Simulation summary

Formula & Space group & System & Method & Remark & Result & experimental value \\
\hline
SrCa8Pd6 & R-3 & - & DFT (r2SCAN) & - & cell parameter a 8.695 Å; c-axis length 18.25 Å & - \\
MnBr2 & P63mc & - & r2SCAN50 & - & calculated widest DOS gap near the Fermi level EF 7.561 eV; calculated energy separation between the highest filled and lowest empty states 7.561 eV; maximum atom-resolved spin moment 4.656 Bohr magnetons & MnBr2 (CdI2 type, P-3m1): ordered moment 5 μB (for Mn); MnBr2 (P-3m1): band gap 4.4 eV (film, 1 layer, 1.7 K, scanning tunnelling spectroscopy) \\
(010)-oriented Nb2ScO6 surface & P21/c & 4.8 Å thick film & DFT (r2SCAN) & - & calculated band gap 0.00 eV & - \\
Hf2S3Se & Pm & sheet, 2 layers & r2SCAN+D3(BJ) & - & E_vac − E_CBM 5.13 eV & - \\
(010)-oriented Sr6GeN2 surface & C2/m & 10.5 Å thick film & HSEsol & - & E_vac − EF 2.55 eV & - \\
Cr2MoVO6 & R3 & Bi substituting for Cr (site 2 of 2), 1 in 8 & DFT (r2SCAN) & - & DOS within ~0.4 eV of EF 0.201 states/eV per atom; spin polarization P close to the Fermi level -98.45 %; total spin magnetic moment of the cell 1 Bohr magnetons; maximum atom-resolved spin moment 2.582 Bohr magnetons & - \\
CaCoSi & P4/nmm & (100) surface, 17.4 Å film & r2SCAN+rVV10 & - & surface energy 1.56 J/m² & - \\
ordered CuInTe0.5Se0.5S & P1 & - & DFT-PBEsol & - & avg. distance from Te to its 4 NNs 2.669 Å & - \\
W2Ru3Co3 & P-6m2 & - & DFT (r2SCAN) & - & DOS within ~0.4 eV of EF 0.813 states/eV per atom & - \\
NbHfN2 & P-6m2 & point defect Ta_Nb (site 1 of 2), site fraction 1/12 & DFT (r2SCAN) & - & DOS within ~0.4 eV of EF 0.287 states/eV per atom & - \\
Yb16AlPt15Bi16 & I-43m & - & BEEF-vdW & - & DOS within ~0.4 eV of EF 0.530 states/eV per atom & - \\
Cd2HfSnO6 & P21/c & - & DFT (r2SCAN) & - & E_f -2.26 eV/atom & - \\
Ag4TeO5 & I4/m & - & GAM & doubtful: it includes the strain energy of another functional's geometry & E_f -0.37 eV/atom & - \\
MgRb2CsBr5 & Immm & - & hybrid DFT (HSE06) & - & average electron effective mass 0.36 m₀ & - \\
Co2N & Pnnm & - & DFT (LDA) & doubtful: the average over energy may be far from the value at the Fermi level itself, and can even change the other way & DOS within ~0.2 eV of EF 0.852 states/eV per atom & - \\
Ni6PdW & P4/mmm & point defect In_Pd, site fraction 1/4 & DFT (r2SCAN) & - & ΔE_sub -0.61 eV & - \\